Computed values

compound & symmetry & case & expt. & functional & result \\
\hline
Al1 Ir1 La1 & No. 129 & (001) slab & - & r²SCAN & E_surf 0.55 J m⁻² \\
FeB-type YNi & - & - & volume = 20.34 Å³/atom (diffraction) & r²SCAN & volume 20.1 Å3/atom \\
Ag2BeCl4 & Fd-3m & - & - & r²SCAN & ΔEf -1.03 eV per atom \\
KLaHfO4 & P-421m & - & - & HSE & computed smallest direct gap 5.61 eV \\